Formula	Space group	System	Functional	Remark	Result	expt.
Au3Pb	Pmmn	-	PBEsol	-	DOS near E_F (about ±0.2 eV) 0.292 states/eV per atom	-
Zr2Mn3Si	Ama2	-	PBE	-	total magnetic moment per atom 0.00 μB per atom	-
Co	Fm-3m	spins ferromagnetic	LDA	-	average volume per atom 10.1 Å^3/atom	Co (Fm-3m): volume = 11.17 Å³/atom (diffraction)
In6As	R-3m	-	PET-OMAD-S (machine-learned potential)	-	E_f 0.15 eV atom⁻¹	-
berlinite AlPO4	P3121	-	HSE06@PBE	-	theoretical bandgap 7.46 eV	AlPO4 (phase not stated): optical gap = 8.1 eV
NbW5	Cmmm	at 3 GPa	PBEsol	-	longest W–neighbour distance in the first coordination sphere 3.204 angstrom; relative change in volume ΔV/V_0 -0.994 %	-
double perovskite barium magnesium tungstate	Fm-3m	-3% uniaxial strain along [001]	MACE-MPA-0 (machine-learned potential)	-	minimum optical phonon frequency ω_min at the Γ point (imaginary modes negative) 106.0 1/cm	-
RuMoN2	R-3m	at 8 GPa	r2SCAN+rVV10	-	DOS near E_F (about ±0.2 eV) 0.699 states/eV per atom; mean magnitude of the group velocity on the Fermi surface 4.582 10⁵ m/s	-
CrFe4	C2/m	-	MACE-MPA-0 (machine-learned potential)	-	minimum optical phonon frequency ω_min at the Γ point (imaginary modes negative) 143.8 1/cm	-
CuMnAlF6	P-31c	-	PBE+U	-	average volume per atom 12.1 Å^3/atom	-
In3AlO6	Cm	at 4 GPa	RPBE	-	theoretical bandgap 1.48 eV	-
Ga2BAs3	P3m1	+1% biaxial strain in the (0001) plane	MACE-MPA-0 (machine-learned potential)	-	strain-induced change in total energy 1.901 meV atom⁻¹; direction-averaged in-plane stress σ_ip (positive for tension) 1.470 GPa	-
Ta2O5 (tantalum pentoxide)	Cmmm	started as P2/m	GW (G0W0 from PBE)	-	theoretical minimum direct band gap 4.096 eV	Ta2O5 (Amm2): band gap = 4.0 eV (powder, diffuse reflectance)
Sc2BN3	P4/mmm	-	HSEsol	-	theoretical bandgap 0.00 eV	-
In2AsSb	P3m1	-	SevenNet-l3i5 (machine-learned potential)	-	Voigt–Reuss–Hill shear modulus 15.77 GPa; Young's modulus (Voigt–Reuss–Hill average) 42.02 GPa; c11 64.38 GPa; c12 33.17 GPa; c13 28.57 GPa; c33 66.72 GPa	-
TaVGe2	R-3m	-	PBEsol	not the ground state	theoretical bandgap 0.00 eV	-
Li2InSb	P4/mmm	+2.4% biaxial strain in the (001) plane	PBEsol	-	length of lattice vector a 3.444 angstrom	-
AlB7N8	Cmm2	-1.5% uniaxial strain along [100]	PBE+D3(BJ)	-	average volume per atom 9.3 Å^3/atom	-
B2NP	P3m1	-	PET-OMat-S (machine-learned potential)	-	Voigt–Reuss–Hill shear modulus 179.6 GPa; Young's modulus (Voigt–Reuss–Hill average) 419.3 GPa; c11 426.5 GPa; c12 76.82 GPa; c13 75.83 GPa; c33 602.1 GPa	-
ScInN2	R-3m	-	r2SCAN	-	average volume per atom 12.0 Å^3/atom	-
CuMnO2	P4/mmm	-	PBE	-	average volume per atom 10.5 Å^3/atom	CuMnO2 (C2/m): volume = 11.38 Å³/atom (diffraction)
wurtzite CdO	P63mc	-	PBEsol	-	c44 17.85 GPa; Poisson's ratio ν_H in the Hill approximation 0.425; longitudinal wave velocity of the polycrystalline aggregate 4.361 km s⁻¹; polycrystalline transverse sound velocity 1.575 km s⁻¹; elastic Debye temperature θ_D 210.0 K	CdO (NaCl structure, Fm-3m): Debye temperature = 255 K (diffraction, neutral-atom scattering factors, X-ray Debye-Waller factors)
WMo2VTe8	Pm	+1% biaxial strain in the (001) plane	PBE+D3(BJ)	-	DOS near E_F (about ±0.4 eV) 0.371 states/eV per atom; strain-induced change in total energy 2.429 meV atom⁻¹; direction-averaged in-plane stress σ_ip (positive for tension) 1.612 GPa	-
YIn2N3	P-3m1	-	PET-OMat-S (machine-learned potential)	without LO-TO splitting	maximum zone-center phonon frequency (no LO-TO splitting) 538 1/cm	-